First-principles data

| Compound | Symmetry | Functional | Result | measured |
|---|---|---|---|---|
| Mn$_{3}$Ni | P6$_{3}$/mmc, No. 194 | r2SCAN | calculated band gap 0.00 eV | - |
| Mn$_{4}$Ir$_{2}$H$_{11}$ | P1, No. 1 | r2SCAN | calculated band gap 0.19 eV | - |
| Ca$_{6}$Pt$_{5}$RhF$_{24}$ | P$\bar{1}$, No. 2 | HSE06 | net magnetic moment 0.00 μB per atom | - |
| FeVS$_{4}$ | I$\bar{4}$, No. 82 | r2SCAN | formation energy -0.58 eV per atom | - |
| tellurium dioxide (TeO$_{2}$) | P2$_{1}$/c, No. 14 | r²SCAN+rVV10 | bulk modulus 30 GPa | TeO2 (P43212): bulk modulus = 48.7 GPa (single crystal, resonant ultrasound down to 10 K) |
| MgHgZn2S4 | I-4 | r2SCAN | net magnetic moment 0.00 μB per atom | - |
| Sc2ZrTaN5 | P63/mmc | r2SCAN | volume 12.2 Å³ per atom | - |
| MnFe$_{2}$Ru | P4/mmm, No. 123 | r2SCAN | net magnetic moment 0.59 μB per atom | - |